First-principles data

tetragonal MgZr2Ti [P4/mmm]; EAM (force field) (remark: without LO-TO splitting); top optical phonon: 289 cm⁻¹
cubic BaSrInAsO6 [F-43m]; MACE-MPA-0 (machine-learned potential) (remark: without LO-TO splitting); top optical phonon: 706 cm⁻¹
hexagonal WMo2Se2Te4 [P-6m2], -4.5% biaxial strain in (0001), no Poisson relaxation; r²SCAN+rVV10 (remark: without LO-TO splitting); top optical phonon: 309 cm⁻¹
CsNaY2Se4 [P-6m2]; DFT (PBEsol) (remark: without LO-TO splitting); top optical phonon: 230 cm⁻¹
monoclinic Ba2N2F [C2/c], ε_biax = +1% in the (001) plane; DFT (r2SCAN) (remark: without LO-TO splitting); top optical phonon: 1309 cm⁻¹
TiPd2 [I4/mmm]; DFT (PBEsol) (remark: without LO-TO splitting); top optical phonon: 214 cm⁻¹
orthorhombic Sn2Pb2CGe3 [Pmm2]; DFT (PBEsol) (remark: without LO-TO splitting); top optical phonon: 391 cm⁻¹
monoclinic PbCdSn2Se4 [P2/m], ε_[100] = -1.5%, uniaxial; PET-MAD-S 1.6 (machine-learned potential) (remark: without LO-TO splitting); top optical phonon: 149 cm⁻¹
hexagonal LaAuSn [P63mc], +2% biaxial strain in (0001), no Poisson relaxation; DFT (PBEsol) (remark: without LO-TO splitting); top optical phonon: 140 cm⁻¹
HfZr2TiO8 [P-42m], +1% biaxial strain in the (100) plane, other dimensions held; DFT (r2SCAN) (remark: without LO-TO splitting); top optical phonon: 733 cm⁻¹
tetragonal Ba2Zn2AsSbF2 [P4mm], -1.5% uniaxial deformation along [100], cell otherwise fixed; DFT (r2SCAN) (remark: doubtful: differences from other cells or methods may come from unequal k-meshes, smearings or other settings; without LO-TO splitting); top optical phonon: 265 cm⁻¹
ZrAuZn4 [P6/mmm]; hybrid DFT (HSE06) (remark: without LO-TO splitting); top optical phonon: 216 cm⁻¹
B2 FeAl; DFT (r2SCAN) (remark: without LO-TO splitting); top optical phonon: 365 cm⁻¹
galena (PbS) [Fm-3m], ε_[110] = -0.5%, uniaxial; optB88-vdW (remark: without LO-TO splitting); top optical phonon: 48 cm⁻¹ [experiment: unstrained PbS (Fm-3m): highest zone-centre phonon = 65 cm⁻¹ (at 300 K)]
Cs2Na2ZrS3Se [P1]; DFT (PBEsol) (remark: without LO-TO splitting); top optical phonon: 383 cm⁻¹
tetragonal SrAg2S2 [I41/amd], ε_[110] = -1%, uniaxial; DFT (PBEsol) (remark: without LO-TO splitting); top optical phonon: 349 cm⁻¹